Computed values

1. cubic Au3Ge (space group #225), at a pressure of 5 GPa: PET-OMat-S (machine-learned potential) cell volume per atom 17.5 A^3/atom
2. monoclinic W6C5 (space group #12): PET-OMat-S (machine-learned potential) cell volume per atom 11.0 A^3/atom
3. tetragonal Ta4MoWCo2 (space group #123), biaxial ε∥ = +1.5%, (110) plane: PBE cell volume per atom 16.1 A^3/atom
4. GaN, at a pressure of 3 GPa: GFN1-xTB (tight binding) cell volume per atom 12.6 A^3/atom; vs experimental value: GaN (P63mc) at ambient pressure: volume 11.52 Å³/atom (diffraction)
5. orthorhombic In4B4As3Sb5 (space group #25): r2SCAN cell volume per atom 23.8 A^3/atom
6. cubic Cr3Ir (space group #223), +1.6% axial strain in the [110] direction: PBEsol cell volume per atom 12.2 A^3/atom; vs experimental value: unstrained Cr3Ir (Pm-3n): volume 12.71 Å³/atom (diffraction)
7. trigonal ScGaAl2N4 (space group #156), P3m1 chemical order, 30% hetero-pairs: PBEsol cell volume per atom 11.6 A^3/atom
8. V11ReB8 (space group P2/m): PBE cell volume per atom 10.0 A^3/atom
9. Fe5Ni (space group C2/m), +2.4% uniaxial strain along [010]: PBEsol cell volume per atom 11.1 A^3/atom
10. monoclinic W3MoSe6Te2 (space group #6), biaxial ε∥ = -2.4%, (001) plane: PBE+D3(BJ) cell volume per atom 20.2 A^3/atom
11. Cu2NCl (space group C2): PBE+D3 cell volume per atom 16.4 A^3/atom
12. trigonal ZrTiSi2O8 (space group #150), P321 chemical order, 100% hetero-pairs: PBE cell volume per atom 19.8 A^3/atom